CsLiS (P63/mmc)
functional: DFT-HSE06
calculated lowest direct bandgap: 3.350 eV

AlBNP (Pmm2)
functional: PET-MAD-S 1.6 (machine-learned potential)
remark: doubtful: it relaxed to a cell whose proportions differ from the given one's by over 8%
lowest optical phonon frequency at Γ (imaginary shown as negative): 268.6 cm⁻¹

K2CaCl4 (C2/m)
functional: r2SCAN+D3(BJ)
remark: without LO-TO splitting
highest Γ-point phonon frequency: 255 cm⁻¹

C2GePTa4 (P-6m2)
functional: DFT-r2SCAN
average volume per atom: 14 Å3/atom

Sc2InGaN4 (P3m1), +1.6% uniaxial strain along [0001]
functional: DFT-PBEsol
average volume per atom: 14 Å3/atom

HfSTe7Zr3 (P3m1)
functional: SCAN+rVV10
DOS within ~0.4 eV of EF: 0.269 states/eV per atom

AgAu3P2Sb2Sr4 (Imm2)
functional: DFT-HSE06
calculated band gap Eg: 0.0 eV

3R-MoSe2, -1.6% uniaxial deformation along [0001]
functional: r2SCAN+D3(BJ)
total energy per atom referenced to zero strain: 0.997 meV atom⁻¹
uniaxial tensile stress (negative in compression): -0.839 GPa

IKO6Pt (P312), +1.5% biaxial strain in (11-20), no Poisson relaxation
functional: DFT-HSE06
calculated lowest direct bandgap: 3.771 eV

Al2AsP (P3m1), +2.4% (0001) biaxial strain
functional: TASK
calculated lowest direct bandgap: 2.939 eV

La2O3 (R-3)
functional: PET-MAD-S 1.6 (machine-learned potential)
average volume per atom: 19 Å3/atom
observed: La2O3 (Ia-3): volume 18.62 Å³/atom (diffraction)

F6FePb (R-3)
functional: DFT-r2SCAN
DOS within ~0.2 eV of EF: 0.100 states/eV per atom
DOS spin polarization near EF: -56.07 %
highest spin magnetic moment among all atomic sites: 3.968 μB

MnNiTaTi (F-43m)
functional: DFT-r2SCAN
average volume per atom: 14 Å3/atom

FeCo5 (P-62m)
functional: MACE-MPA-0 (machine-learned potential)
highest phonon frequency at q = 0 for the cell used in the calculation: 229.7 cm⁻¹
ΔH_mix from the P63/mmc end members Co and Fe: -5.610 meV atom⁻¹

O6Sc2SrZr (P-3m1)
functional: DFT (LDA)
average volume per atom: 13 Å3/atom

LaH2I (R-3m), +1.5% shear strain between [11-20] and [1-100]
functional: r2SCAN+D3(BJ)
average distance from each atom to its closest neighbor: 2.601 angstrom
minimum first-shell distance around H: 2.368 angstrom
maximum first-shell H–neighbour separation r_max: 2.784 angstrom

CsF6LiTi (P312)
functional: DSH
calculated lowest direct bandgap: 11.28 eV

BaO8P2Ti (P-3m1)
functional: DFT-PBEsol
lowest optical phonon frequency at Γ (imaginary shown as negative): -79.52 cm⁻¹
direction-averaged optical dielectric constant: 3.718
isotropically averaged refractive index n(λ → ∞): 1.928
extraordinary minus ordinary refractive index: -0.082

CS14 (R-3m)
functional: r2SCAN+D3(BJ)
average volume per atom: 26 Å3/atom
observed: volume 25.30 Å³/atom (diffraction)

Ag8Al (I4/mmm), +3% biaxial strain in (110), no Poisson relaxation
functional: DFT-r2SCAN
DOS within ~0.2 eV of EF: 0.274 states/eV per atom
total energy per atom referenced to zero strain: 19.40 meV atom⁻¹
average in-plane stress (tensile positive): 5.610 GPa

BaPtTe (I41md)
functional: DFT-HSE06
G_VRH: 27.00 GPa
VRH Young's modulus: 71.12 GPa
elastic tensor component C11: 104.6 GPa
elastic tensor component C12: 31.02 GPa
elastic tensor component C13: 46.81 GPa
elastic tensor component C33: 133.3 GPa

C2INO (P-1)
functional: r2SCAN+D3(BJ)
remark: doubtful
directionally averaged hole effective mass (harmonic mean): 2.081 mₑ

Mg4O5S3 (R3)
functional: BLYP
mixing energy relative to MgO2 and MgS2 in the Pa-3 structure: 35.95 meV atom⁻¹

CuRhScZr (F-43m)
functional: r2SCAN+D3(BJ)-ATM
DOS within ~0.2 eV of EF: 0.684 states/eV per atom
avg. Fermi velocity vF: 4.283 10⁵ m/s

Cr4N (Cmmm), under an applied pressure of 5 GPa
functional: WC
DOS within ~0.2 eV of EF: 1.034 states/eV per atom

CdCs2GeS4 (I-4)
functional: SCAN
average volume per atom: 31 Å3/atom

IrSiTa (F-43m), -4.5% uniaxial deformation along [111]
functional: DFT-HSE06
calculated band gap Eg: 1.3 eV

Be2Mg2SSe3 (Cm)
functional: DFT-HSE06
CBM effective mass: 0.49 mₑ

ClNa3O4Te (P-43m)
functional: DFT-HSE06
calculated band gap Eg: 4.5 eV

Al3Ru (Pmmn)
functional: DFT-r2SCAN
density: 5.040 g/cm3
average distance from each atom to its closest neighbor: 2.588 angstrom
cell parameter a: 2.824 angstrom
unit-cell parameter b: 3.868 angstrom
lattice constant c: 10.98 angstrom
average of the 12 shortest interatomic distances from the Ru site: 2.717 angstrom

MgMoO6RaSr (F-43m), in the BaSrMgMoO6 lattice
functional: DFT-r2SCAN
static dielectric constant: 25

ZnAgCu (P3m1)
functional: SevenNet-l3i5 (machine-learned potential)
remark: without LO-TO splitting
highest Γ-point phonon frequency: 210 cm⁻¹